HSE06 hybrid DFT gives LuCsS₂ in R3̄m a calculated direct band gap of 3.78 eV.

r2SCAN meta-GGA predicts that CaSrNF in R3m has a calculated direct band gap of 2.25 eV.

r2SCAN meta-GGA predicts that Nb₃Ba₄KS₁₂ in P1 has a calculated direct band gap of 2.77 eV.

HSE06 hybrid DFT gives Pb₂CaBr₆ in P6̄2m a calculated direct band gap of 3.41 eV.

HSE06 hybrid DFT gives VNaTeO₆ in P3 a calculated direct band gap of 3.26 eV.

HSE06 hybrid DFT predicts that InMgAgBr₆ in R3 has a calculated direct band gap of 3.20 eV.

HSE06 hybrid DFT gives ordered CsBr₂.₂₅Cl₀.₇₅ in R3m a calculated direct band gap of 3.33 eV.

r2SCAN meta-GGA predicts that Al₂VO₈P in Amm2 has a calculated direct band gap of 3.70 eV.

HSE06 hybrid DFT predicts that Ba4N2BrF in R-3m has a calculated direct band gap of 1.88 eV.

HSE06 hybrid DFT predicts that W₃Ca₂Rb₂O₁₂ in P2₁2₁2₁ has a calculated direct band gap of 6.41 eV.

HSE06 hybrid DFT predicts that Ga₂Cu₂Se₃S in Pm has a calculated direct band gap of 1.17 eV, a crystallographic density D_x of 5.22 g cm⁻³ and a decomposition energy (negative if stable) of 24 meV atom⁻¹. In experiments on CuGaS0.5Se1.5 (alloy, I-42d), the optical gap is 1.67 eV (absorption).

HSE06 hybrid DFT predicts that Ca₇F₁₂ in P1̄ has a calculated direct band gap of 1.04 eV.

r2SCAN+rVV10 predicts that Sr₂H₃I in P3̄m1 has a calculated direct band gap of 3.20 eV.

HSE06 hybrid DFT predicts that Sn₂K₂O₃ in R32 has a calculated direct band gap of 1.76 eV.

HSE06 hybrid DFT predicts that CdCuAcSe₃ in Cmcm has a calculated direct band gap of 1.77 eV.

HSE06 hybrid DFT predicts that rubidium calcium tantalate in P4/mmm has a calculated direct band gap of 4.16 eV, a crystallographic density D_x of 6.24 g cm⁻³ and a decomposition energy (negative if stable) of 35 meV atom⁻¹.

HSE06 hybrid DFT predicts that BiLaOS₂ in P4/nmm has a calculated direct band gap of 1.24 eV. Experiment gives BiLaOS2 (P4/nmm) a band gap of 1.0 eV (tetragonal layered, CeOBiS2 type, powder, diffuse reflectance).

HSE06 hybrid DFT predicts that Mg₂SbI in P3̄m1 has a calculated direct band gap of 2.40 eV.

r2SCAN+rVV10 gives Pb₂Cs₂O₃ in I2₁3 a calculated direct band gap of 1.99 eV.

HSE06 hybrid DFT gives PdKRbC₂ in P3m1 a calculated direct band gap of 2.36 eV.

HSE06 hybrid DFT gives Sn₂KCsP₂ in P6₃/mmc a calculated direct band gap of 0.99 eV.

r2SCAN meta-GGA predicts that Na3Al3(BO3)4 in I-43d has a calculated direct band gap of 5.11 eV.

HSE06 hybrid DFT predicts that LiNbO3-type magnesium titanate in R3c has a calculated direct band gap of 5.38 eV, a crystallographic density D_x of 3.94 g cm⁻³ and a decomposition energy (negative if stable) of 24 meV atom⁻¹. Experiment gives MgTiO3 (geikielite, R-3) a band gap of 3.7 eV. Experiment gives MgTiO3 (hexagonal, R-3) a density of 4 g/cm³ (approximate).

HSE06 hybrid DFT predicts that KAlH2F2 in P4/mmm has a calculated direct band gap of 5.89 eV.

HSE06 hybrid DFT predicts that NH₄SnCl₃ in Pnma has a calculated direct band gap of 4.18 eV.

HSE06 hybrid DFT predicts that AuK₅As₂ in P6₃/mmc has a calculated direct band gap of 1.10 eV.

HSE06 hybrid DFT gives BiRbS₂ in R3̄m a calculated direct band gap of 2.45 eV, a crystallographic density D_x of 5.18 g cm⁻³ and a decomposition energy (negative if stable) of -42 meV atom⁻¹.

HSE06 hybrid DFT gives Ba₃CoC₃N₃ in P6₃/m a calculated direct band gap of 1.75 eV.

HSE06+D3 predicts that MgNaAs in Pnma has a calculated direct band gap of 2.13 eV, a crystallographic density D_x of 3.35 g cm⁻³ and a decomposition energy (negative if stable) of -122 meV atom⁻¹.

HSE06 hybrid DFT gives Au₃KS₂ in P6₃/mmc a calculated direct band gap of 1.82 eV.

HSE06 hybrid DFT gives LuTlS₂ in R3̄m a calculated direct band gap of 3.25 eV.

HSE06+D3 predicts that C₄H₇N₅ in Cm has a calculated direct band gap of 4.80 eV, a crystallographic density D_x of 1.42 g cm⁻³ and a decomposition energy (negative if stable) of 72 meV atom⁻¹.